DFT results

Zr₃Be₅Zn (P6̄2m, No. 189) / DFT (r2SCAN) / minimum plasma frequency over all directions: 3.61 eV / maximum plasma frequency over all directions: 5.41 eV / rms electron velocity at the Fermi level: 4.34 10⁵ m/s / product of bulk resistivity and electron mean free path: 12.0 10⁻¹⁶ Ω m² / ρλ along the best axis: 7.2 10⁻¹⁶ Ω m² / product of bulk resistivity and mean free path along the least favourable axis: 17.7 10⁻¹⁶ Ω m²
RbCrZrF₇ (Amm2, No. 38) / r²SCAN+U / D_calc: 3.90 g/cm3 / decomposition energy ΔE_d (compound minus competing phases): 56 meV atom⁻¹
rubidium perrhenate (RbReO₄) (I4̄2m, No. 121) / optB86b-vdW / magnetic moment: 0.00 μB/atom
SrCa₂Bi₂ (P3̄m1, No. 164) / r²SCANh / formation energy per atom: -1.14 eV per atom
KEu₂Ta₃O₁₀ (P4/mmm, No. 123) / DFT (r2SCAN) / V/N: 14.6 Å³ per atom
U₂PS (R3̄m, No. 166) / DFT (r2SCAN) / highest magnetic moment on any atom: 2.28 μ_B / μ_0M_s: 0.69 T / Fermi-level spin polarization magnitude: 8 % / energy of the lowest non-ferromagnetic order relative to the ferromagnetic state: 34 meV per magnetic atom
PaUO5 (Pmma) / DFT (r2SCAN) / highest magnetic moment on any atom: 0.88 μ_B / μ_0M_s: 0.00 T / energy of the lowest non-ferromagnetic order relative to the ferromagnetic state: -8 meV per magnetic atom
SrRh₃Sb₂ (P6/mmm, No. 191) / DFT (r2SCAN) / D_calc: 8.70 g/cm3 / decomposition energy ΔE_d (compound minus competing phases): 43 meV atom⁻¹ / cohesion energy: 4.49 eV per atom / DOS(E_F): 0.53 per eV per atom
Sc₉Pt₄Ge (P6₃/mmc, No. 194) / DFT (r2SCAN) / magnetic moment: 0.00 μB/atom
SrCaSi (Pnma, No. 62) / LAK / D_calc: 2.85 g/cm3 / decomposition energy ΔE_d (compound minus competing phases): -21 meV atom⁻¹
ScUS3 (Cmcm) / DFT (r2SCAN) / D_calc: 5.94 g/cm3 / cohesion energy: 5.77 eV per atom
RbCoO₂ (I4̄2d, No. 122) / r²SCAN+rVV10 / bulk modulus K: 65 GPa
CsSbF6 (R-3) / r²SCANh / calculated band gap: 7.65 eV
Cu2MnSiSe4 (Pmn21) / r²SCAN+rVV10 / magnetic moment: 0.00 μB/atom
Y2SbAs (R-3m), compare: mixture / PBEsol against the same mixture / ΔE vs. competing-phase mixture (PBEsol): 16 meV atom⁻¹
TlBOF2 (Pnma) / DFT (PBE) / formation energy per atom: -2.31 eV per atom
Zn₂TcO₄ (P4₁22, No. 91) / DFT (r2SCAN) / highest magnetic moment on any atom: 1.68 μ_B / μ_0M_s: 0.00 T / energy of the lowest non-ferromagnetic order relative to the ferromagnetic state: -27 meV per magnetic atom
TaB2C (Pmma) / DFT (r2SCAN) / formation energy per atom: -0.02 eV per atom
LiMn2F6 (P21/c) / DFT (r2SCAN) / D_calc: 3.73 g/cm3 / decomposition energy ΔE_d (compound minus competing phases): 1 meV atom⁻¹ / cohesion energy: 4.43 eV per atom / DOS(E_F): 0.13 per eV per atom
Cs2Al2S3Br2 (P-43m) / DFT (PBE) / magnetic moment: 0.00 μB/atom
ThOsIn (Pnma, No. 62) / DFT (r2SCAN) / formation energy per atom: -0.38 eV per atom
rutile osmium dioxide / DFT (r2SCAN) / V/N: 10.6 Å³ per atom; vs experiment: volume 10.75 Å³/atom (diffraction)
Cs2PtBrCl4 (P4/mmm) / HSEsol / V/N: 34.2 Å³ per atom
Mg₇Pd (C2/m, No. 12) / DFT (r2SCAN) / V/N: 20.1 Å³ per atom
SrNiSi₂O₆ (C2/c, No. 15) / r²SCAN+U / magnetic moment: 0.00 μB/atom
MgCoTe2 (I-42d), transition: Néel / r²SCAN+rVV10 fit to orders, Monte Carlo / T_N from exchange constants fitted to spin-configuration energies: 210 K
K2CaCoF6 (P4/mmm) / r²SCAN+U / magnetic moment: 0.00 μB/atom
GdPt2Si2 (P4/nmm) / DFT (r2SCAN) / D_calc: 11.57 g/cm3 / cohesion energy: 6.10 eV per atom / DOS(E_F): 0.44 per eV per atom
LiYSe₂ (P3m1, No. 156) / DFT (r2SCAN) / D_calc: 4.16 g/cm3 / decomposition energy ΔE_d (compound minus competing phases): 21 meV atom⁻¹ / cohesion energy: 4.63 eV per atom
Sc₂IrCu (Fm3̄m, No. 225) / DFT (PBE) / formation energy per atom: -0.70 eV per atom
Zr₅GaSb₃ (P6₃/mcm, No. 193) / DFT (r2SCAN) / D_calc: 7.78 g/cm3 / cohesion energy: 5.20 eV per atom / DOS(E_F): 0.38 per eV per atom
Li2PtSe2 (C2/m) / r²SCAN+rVV10 / calculated band gap: 0.53 eV